Computed values

Q: What does GGA-PBEsol give for Y₃TiO₆ (yttrium titanium oxide) [P6̄2m, hexagonal] (ε_biax = +1% in the (0001) plane)?
A: The magnetic moment per atom is 0.08 μB/atom.

Task: estimate the GGA-PBE result for a nanosheet of HfSSe (remark: without LO-TO splitting).
Answer: maximum zone-center phonon frequency (no LO-TO splitting) 302 cm⁻¹

Task: estimate the GGA-PBE result for Sr₂HfZrO₆ (strontium hafnium zirconium oxide) [C2/m, monoclinic] (remark: doubtful).
Answer: hole effective mass (harmonic mean over directions) 2.250 m₀

Q: What does GGA-PBE give for ScPO₄ (scandium phosphate) [I4̄, tetragonal] (biaxially strained by +2.4% in the (001) plane, cell otherwise fixed)?
A: The calculated band gap is 4.76 eV.
When unstrained ScPO4 (I41/amd) is measured, the optical gap is 7.5 eV (powder, exciton peak in VUV luminescence excitation spectrum).

Q: What does r²SCAN give for a nanosheet of SnZnS₂ (tin zinc sulfide) (with the lattice vectors of SnZnSe₂)?
A: The mean nearest-neighbour distance is 2.484 angstrom, the thickness t measured between outermost atomic centres is 4.533 angstrom and the ⟨d⟩ from the S site to its 3 NNs is 2.484 angstrom.

Task: estimate the EAM (force field) result for intermetallic PtCu₂Al₂ [R3m, rhombohedral] (remark: doubtful: it relaxed to a cell whose proportions differ from the given one's by over 8%).
Answer: elastic modulus C44 32.22 GPa, Hill-averaged Poisson ratio 0.355, longitudinal wave velocity of the polycrystalline aggregate 4.383 km/s, isotropic aggregate VS 2.079 km/s and Debye temperature derived from elastic moduli 288.0 K

Q: What does CHGNet 0.3.0+D3(BJ) (machine-learned potential) give for InAlP2 [P-4m2] (-0.5% biaxial strain in the (001) plane)?
A: The E_strain is 0.110 meV per atom and the average in-plane stress (σxx + σyy)/2 (tensile > 0) is -0.155 GPa.

Q: What does GGA-PBEsol give for nickeline (nickel arsenide) [P6₃/mmc, hexagonal]?
A: The ρ_calc is 7.989 g/cm3, the mean nearest-neighbour distance is 2.419 angstrom, the unit cell dimension a is 3.601 angstrom, the lattice parameter c is 4.946 angstrom and the ⟨d⟩ from the As site to its 6 NNs is 2.419 angstrom.
Measurements on it find a density of 7.784 g/cm³ (nickeline) and a = 3.602, c = 5.009 Å (nickeline).

Task: estimate the HSE06@PBE result for WMoO₆ (tungsten molybdenum oxide) [P4/mmm, tetragonal] (at 6 GPa).
Answer: calculated lowest direct band-gap energy E_dir 1.821 eV

Q: What does r²SCAN give for CaO₂ (calcium peroxide) [I4/mmm, tetragonal]?
A: The conduction-band effective mass is 1.38 m₀.

Task: estimate the mBJ result for Na2CO3 [C2/m] (+1% uniaxial strain along [001]).
Answer: conduction-band effective mass 3.36 m₀

Q: What does SevenNet-0 (machine-learned potential) give for AuAlAsCl [R3m, rhombohedral]?
A: The ΔEf is -0.42 eV/atom.